Computed values

[DFT-HSE06] WPdCu2Se4 in P-42m, No. 111: calculated band-gap energy = 1.4 eV
[r²SCAN+rVV10] BaPd2Sb2 in I4/mmm: E_f = -0.9 eV atom⁻¹
[r²SCAN+rVV10] BiOI in Pnma: ρ = 7.64 g/cc, energy above the convex hull of competing phases = 96 meV atom⁻¹, cohesive energy per atom = 3.28 eV atom⁻¹ [experiment: BiOI (phase not stated): density = 7.922 g/cm³ (tetragonal crystals)]
[DFT-r2SCAN] SnSc3N in Pm-3m, No. 221: phonon-limited resistivity at room temperature along the most conductive direction (r2SCAN) = 33.21 μΩ-cm, maximum-to-minimum directional resistivity ratio from the r²SCAN functional = 1, phonon-limited resistivity at 77 K from the Ziman formula (r2SCAN) = 3.75 μΩ-cm, r2SCAN relative temperature coefficient of the electron-phonon resistivity, d(ln ρ)/dT, at room temperature = 0.395 % per K, Drude momentum relaxation time at room temperature calculated with r²SCAN = 10.7 fs, r2SCAN plasma frequency = 3.71 eV
[DFT-r2SCAN] RhLaH3 in Cmcm, No. 63: magnetization M = 0.0 Bohr magnetons per atom
[DFT-PBEsol] BiSbO3 in Pna21, No. 33: magnetization M = 0.0 Bohr magnetons per atom
[r²SCAN+rVV10] GaPa2Sb3 in P-4m2, No. 115: E_f = -0.6 eV atom⁻¹
[r²SCAN+rVV10] Ta2O3I4 in C2/m, No. 12, temperature: 300: highest directional κL at room temperature (r2SCAN+vdW) = 7.9 W/m-K, smallest principal value of the lattice thermal conductivity tensor at room temperature from the Boltzmann transport equation with r²SCAN = 0.47 W/m-K, r2SCAN+rVV10 anisotropy ratio (max/min) of the lattice thermal conductivity at room temperature = 16.9, average lattice thermal conductivity κL at room temperature without isotope scattering (Boltzmann transport equation, r2SCAN) = 3.15 W/m-K, mean phonon Γ/ω (r2SCAN+vdW, 300 K) = 2.6 %, off-diagonal fraction κOD/κL at room temperature (BTE, r2SCAN) = 3 %
[a learned potential, at 300 K with vibrations, on a structure that the potential relaxed and DFT didn't] CoNiLi3O5 in C2/m, No. 12: vibrationally corrected equilibrium volume at room temperature (machine learning interatomic potential) = 8.02 A^3/atom
[optB86b-vdW] CuBr-IV in P4/nmm: magnetization M = 0.0 Bohr magnetons per atom
[r²SCAN, quasi-harmonic to first order] Fe2LuB6 in Immm, No. 71: direction-averaged linear expansion coefficient αL(300 K) computed with the r2SCAN functional = 6.0 ppm/K, linear thermal expansivity α averaged from 300 K to 1000 K using the r2SCAN meta-GGA = 7.7 ppm/K, r2SCAN Grüneisen parameter γ at room temperature = 1.18, isochoric temperature derivative of pressure at room temperature from r2SCAN = 3.70 MPa/K
[DFT-r2SCAN] NaSrBiF6 in Imm2: V/N = 15 A^3/atom
[DFT-r2SCAN] TaWRh2Si2 in P21/m: V/N = 14 A^3/atom
[DFT-r2SCAN] K2TeF6 in P-3, No. 147: V/N = 16 A^3/atom
[DFT-r2SCAN] pyrite-type RhS2: V/N = 16 A^3/atom [experiment: volume = 14.52 Å³/atom (diffraction)]
[DFT-r2SCAN] Bi5Y3O12 in I-43m, No. 217: V/N = 17 A^3/atom
[r²SCAN+rVV10] YLi3Br4Cl2 in C2, No. 5: E_f = -2.0 eV atom⁻¹
[DFT-PBEsol] ThSc3PbBi3 in R3m: V/N = 28 A^3/atom
[DFT-r2SCAN] RuLuH3 in Pm-3m, No. 221: V/N = 9 A^3/atom
[DFT-r2SCAN] olivine-type Mg2GeSe4: ε(0) = 11
[DFT-r2SCAN] Cu3Sr2Li8N5 in Cmmm, No. 65: ρ = 3.47 g/cc, cohesive energy per atom = 3.33 eV atom⁻¹
[DFT-r2SCAN] ScRa2AsO6 in Fm-3m, No. 225: high-frequency dielectric constant ε∞ = 4.58, minimum optical phonon frequency at q = 0 = 113 cm-1, highest zone-centre vibrational frequency including the LO shift = 659 cm-1, mean infrared-active phonon frequency = 203 cm-1
[r²SCAN+rVV10] AgCuNa4Sb2 in C2/m, No. 12: electron DOS mass = 0.41 m_0, smallest principal value of the conduction-band effective mass tensor = 0.19 m_0, m*e along the heaviest axis = 0.76 m_0, energy separation to the next conduction band at the CBM = 0.15 eV, hole DOS mass = 0.58 m_0, smallest principal effective mass of holes = 0.41 m_0
[DFT-HSE06] TiCaO3 in R-3, No. 148: magnetization M = 0.0 Bohr magnetons per atom
[DFT-HSE06] ZnNaP in Pnma, No. 62: V/N = 18 A^3/atom
[DFT-r2SCAN] CaAs in Fm-3m, No. 225: ρ = 3.53 g/cc, cohesive energy per atom = 3.39 eV atom⁻¹, Fermi-level density of states = 1.449 per eV per atom
[DFT-r2SCAN] MoTeSe in Pnma, No. 62: magnetization M = 0.0 Bohr magnetons per atom
[an optimally tuned hybrid (PBE-based)] CuKSe in P63/mmc, No. 194: optimally tuned αSR = 38.5 %, Wannier function spread (tuning orbital) = 2.48 Å²
[r²SCAN, harmonic] Mg2Ge in Pnma, No. 62, element: Ge: 1D u_rms(Ge) at 298 K (r2SCAN) = 0.102 Å
[optB86b-vdW] Na2Ca2N in P-3m1: ρ = 1.66 g/cc, Fermi-level density of states = 0.372 per eV per atom
[DD-r²SCANH with spin-orbit coupling] CsAu2PS4 in I222: calculated band-gap energy = 3.1 eV
[DFT-r2SCAN] NiGeSe in P21/c, No. 14: magnetization M = 0.0 Bohr magnetons per atom